Formula	Space group	System	Theory	Remark	Result	experiment
V$_6$Mn$_7$Ga$_{13}$	R$\bar{3}$m, #166	-	DFT (PBE)	-	maximum site-projected spin moment 1.640 μ_B	-
FeNi5O8	R-3m	-	r2SCAN meta-GGA	-	maximum site-projected spin moment 3.950 μ_B	-
LiCoFeF6	P321	-	PBE+U	-	maximum site-projected spin moment 4.420 μ_B	-
RbMnSe$_2$O$_6$	P6$_3$mc, #186	-	r2SCAN meta-GGA	-	maximum site-projected spin moment 3.950 μ_B	-
BaSrFeBiO$_6$	F$\bar{4}$3m, #216	at 4 GPa	optB86b-vdW	not the ground state	maximum site-projected spin moment 2.409 μ_B	-
MnS	Cmc21	-	HSE06 hybrid DFT	-	maximum site-projected spin moment 4.107 μ_B	MnS (α, Fm-3m): ordered moment 5 μB (for Mn, 4.2 K)
Fe$_3$N$_4$	Fd$\bar{3}$m, #227	-	HSEsol	-	maximum site-projected spin moment 1.841 μ_B	-
Sc$_{11}$VAs$_4$P$_4$	P4/m, #83	-	DFT (PBE)	-	maximum site-projected spin moment 1.650 μ_B	-
GdB$_6$	Pm$\bar{3}$m, #221	at 2.5 GPa	DFT (PBEsol)	-	maximum site-projected spin moment 6.614 μ_B	GdB6 (Pm-3m) at ambient pressure: ordered moment 6.9 μB (for Gd, by neutron diffraction)
Ti$_2$Cl$_3$Br$_3$	-	nanosheet	DFT-LDA	-	maximum site-projected spin moment 0.853 μ_B	-
Na$_4$FeO$_3$	Cc, #9	-1% uniaxial strain along [001]	DFT (PBEsol)	-	maximum site-projected spin moment 3.016 μ_B; ΔE vs. the undeformed cell 0.275 meV per atom; longitudinal stress in uniaxial tension (+) or compression (−) -0.613 GPa	-
Na$_3$Mn$_2$Ag$_2$O$_6$	P$\bar{3}$1m, #162	-	r2SCAN meta-GGA	-	maximum site-projected spin moment 3.480 μ_B	-
MnCl$_2$	C2/m, #12	-	r2SCAN+rVV10	-	maximum site-projected spin moment 4.510 μ_B	-
Ta$_3$V$_3$Mn$_4$Ge$_6$	P$\bar{6}$2m, #189	-	DFT (PBE)	-	maximum site-projected spin moment 2.030 μ_B	-
TiVO$_4$	P2$_1$/c, #14	-	PBE+U	-	maximum site-projected spin moment 1.050 μ_B	-
Ba2CoTaO6	P4/mmm	-	HSE03	-	maximum site-projected spin moment 2.585 μ_B	-
Fe$_4$GeO$_8$	P$\bar{1}$, #2	-	r2SCAN meta-GGA	-	maximum site-projected spin moment 4.100 μ_B	-
CaTa$_2$V$_2$O$_{11}$	R$\bar{3}$m, #166	-	PBE+U	-	maximum site-projected spin moment 0.000 μ_B	-
MgCoTi2O6	R3	+1.2% uniaxial strain along [1-100]	RPBE	-	maximum site-projected spin moment 2.582 μ_B	-
CrZrN$_2$	P4/mmm, #123	-	HSE06 hybrid DFT	-	maximum site-projected spin moment 3.060 μ_B	-
Cs2CoSe2	Ibam	+1.6% biaxial strain in the (100) plane	HSE06 hybrid DFT	not the ground state	maximum site-projected spin moment 2.418 μ_B	-
Na$_2$MnTlF$_7$	Ima2, #46	-	r2SCAN meta-GGA	-	maximum site-projected spin moment 4.520 μ_B	-
GeCr$_2$O$_4$	I2$_1$2$_1$2$_1$, #24	-	r2SCAN meta-GGA	-	maximum site-projected spin moment 3.690 μ_B	-
Mg2VAs2O9	I4cm	-	PBE+U	-	maximum site-projected spin moment 1.090 μ_B	-
CuF$_2$	Pbca, #61	+1% uniaxial strain along [100]	rVV10	-	maximum site-projected spin moment 0.640 μ_B; ΔE vs. the undeformed cell 0.252 meV per atom; longitudinal stress in uniaxial tension (+) or compression (−) 0.696 GPa	CuF2 (P21/c): ordered moment 0.75 μB (for Cu, at 1.9 K, by neutron diffraction, on a powder)
Rb$_2$Co$_3$S$_4$	Fmmm, #69	-	WC	-	maximum site-projected spin moment 0.909 μ_B	-
VCuCl$_2$F	C2/m, #12	-	HSE06 hybrid DFT	-	maximum site-projected spin moment 2.646 μ_B	-
Nb$_5$Mn$_4$P$_4$	I4/m, #87	-	DFT (PBE)	-	maximum site-projected spin moment 0.000 μ_B	-
Co$_3$Al$_3$Si$_4$	Im$\bar{3}$m, #229	-	DFT (PBE)	-	maximum site-projected spin moment 0.000 μ_B	-
CrSnTe3	-	sheet	RPBE	-	maximum site-projected spin moment 2.827 μ_B	-
TiF$_3$	-	nanosheet, -1% biaxial strain in its plane	r2SCAN meta-GGA	-	maximum site-projected spin moment 0.906 μ_B; ΔE vs. the undeformed cell 2.008 meV per atom; average in-plane stress (tensile positive) -0.615 N/m	-
BaFe3Pb6	Cmcm	-	DFT (PBE)	-	maximum site-projected spin moment 2.510 μ_B	-